Simulation summary

1. WGeSiO₆ [P2], P = 3 GPa: rev-vdW-DF2 lattice constant a 5.310 Å, lattice constant b 4.586 Å, lattice constant c 5.796 Å, density 4.622 g/cm³, mean distance to the nearest neighbour 1.687 Å, shortest distance from W to its first shell of neighbours 1.751 Å
2. CaZn2P2 [P-3m1], -2% biaxial strain in the (0001) plane: GGA-PBEsol lattice constant a 3.907 Å, lattice constant c 6.809 Å, density 4.295 g/cm³, mean distance to the nearest neighbour 2.472 Å, shortest distance from Ca to its first shell of neighbours 2.873 Å, longest distance from Ca to its first shell of neighbours 2.873 Å; vs measured: unstrained CaZn2P2 (trigonal P-3m1 Zintl phase): a = 4.038, c = 6.836 Å (powder X-ray diffraction refinement)
3. Na2PF [P3], +0.75% uniaxial strain along [0001]: GGA-PBEsol lattice constant a 6.527 Å, lattice constant c 6.068 Å, density 2.135 g/cm³, mean distance to the nearest neighbour 2.185 Å, shortest distance from P to its first shell of neighbours 1.901 Å, longest distance from P to its first shell of neighbours 2.078 Å
4. IrO2 [P42/mnm], -1.5% biaxial strain in the (001) plane: GGA-PBEsol lattice constant a 4.417 Å, lattice constant c 3.196 Å, density 11.95 g/cm³, mean distance to the nearest neighbour 1.940 Å, shortest distance from Ir to its first shell of neighbours 1.940 Å, longest distance from Ir to its first shell of neighbours 1.988 Å; vs measured: unstrained IrO2 (tetragonal, P42/mnm): a = 4.498, c = 3.154 Å, density 11.66 g/cm³